Simulation summary

At the GGA-PBEsol level, orthorhombic lanthanum cuprate (-3% (001) biaxial strain) shows a N(E) within ~0.4 eV of EF of 0.176 states/eV per atom, a strain energy of 17.48 meV per atom and a ⟨σ∥⟩ (tension positive) of -6.964 GPa.
At the r²SCAN0 level, AlBGa4N6 [#156] shows an average volume per atom of 10.2 Å³/atom.
When unstrained C9H5N (P-1) is measured, the volume is 11.57 Å³/atom (173 K, diffraction). According to r²SCAN+D3(BJ), C9H5N [#2] (+1.5% (010) biaxial strain) has an average volume per atom of 11.1 Å³/atom.
At the r²SCAN+D3(BJ) level, C14H20MnN2S10 [P-1] shows an average volume per atom of 12.8 Å³/atom.